DFT results

DFT (PBE) predicts that PrNiGe (Pnma) (remark: 4f moments left out) has a net magnetization of 0.00 μB/atom.
r2SCAN meta-GGA gives CaCdZn (P63/mmc) a net magnetization of 0.00 μB/atom.
r2SCAN+U+rVV10 predicts that Ca2NiO2Cl2 (I4/mmm) has a net magnetization of 0.00 μB/atom.
r2SCAN+U gives Fe2F5 (C2) a net magnetization of 0.71 μB/atom.
DFT (PBE) predicts that Rh2CoSn (I4/mmm) has a net magnetization of 0.57 μB/atom. As measured, it has a saturation moment per atom of 0.61 μB.
DFT (PBEsol) gives NaZnN (F-43m) a net magnetization of 0.00 μB/atom.
r2SCAN+D4 gives alpha-HIO3 a net magnetization of 0.00 μB/atom.
DFT (PBE) predicts that LiGd2FeO6 (P21/c) has a net magnetization of 0.00 μB/atom.
r2SCAN+D4 predicts that Zr2Te3I4 (Cm) has a net magnetization of 0.00 μB/atom.
r2SCAN meta-GGA predicts that Mn3Al (P21) has a net magnetization of 0.00 μB/atom.
r2SCAN meta-GGA predicts that PtTa2S6 (C2/m) has a net magnetization of 0.00 μB/atom.
r2SCAN meta-GGA gives BaSr5O6 (P4/mmm) a net magnetization of 0.00 μB/atom.
r2SCAN meta-GGA predicts that MgPH2Br (P2221) has a net magnetization of 0.00 μB/atom.
r2SCAN+U predicts that Ag3Ti2F14 (P-1) has a net magnetization of 0.05 μB/atom.
HSEsol gives Li2PdCl4 (C2/m) a net magnetization of 0.00 μB/atom.
r2SCAN+rVV10 predicts that NaLuSe2 (P-3m1) has a net magnetization of 0.00 μB/atom.
r2SCAN meta-GGA predicts that K3Fe4S8 (C2) has a net magnetization of 0.00 μB/atom.
r2SCAN+rVV10 predicts that W3Se2Br12 (C2/m) has a net magnetization of 0.00 μB/atom.
DFT (PBE) gives LiSrAlF6 (F-43m) a net magnetization of 0.00 μB/atom.
HSE06 hybrid DFT predicts that LiBC2O6 (C2) has a net magnetization of 0.00 μB/atom.
DFT (PBE) gives HfReBN (Cmcm) a net magnetization of 0.00 μB/atom.
r2SCAN meta-GGA gives YThCo4B4 (P4/mmm) a net magnetization of 0.00 μB/atom.
r2SCAN+rVV10 gives NaBiS2 (R-3m) a net magnetization of 0.00 μB/atom.
DFT (PBE) predicts that Mo4NiSiB2 (I4/mcm) has a net magnetization of 0.00 μB/atom.
r2SCAN meta-GGA predicts that NpPt2Ge2 (P4/nmm) has a net magnetization of 0.00 μB/atom.
HSE06 hybrid DFT gives TlFeCl3F (Pm) a net magnetization of 0.00 μB/atom.
r2SCAN meta-GGA predicts that Fe3Rh2 (R-3m) has a net magnetization of 2.25 μB/atom. In the lab, Fe0.6Rh0.4 (alloy) shows a saturation moment per atom of 2.26 μB (0 K).
r2SCAN meta-GGA predicts that La2MnCo3Si4 (C222) has a net magnetization of 0.07 μB/atom.
r2SCAN meta-GGA predicts that AgFeCl3 (R3c) has a net magnetization of 0.00 μB/atom.
r2SCAN meta-GGA gives SrAc2O4 (R-3m) a net magnetization of 0.00 μB/atom.
HSE06+D3 predicts that CuI (P3m1) has a net magnetization of 0.00 μB/atom.
r2SCAN meta-GGA predicts that ScHfCo6B4 (P6/mmm) has a net magnetization of 0.00 μB/atom.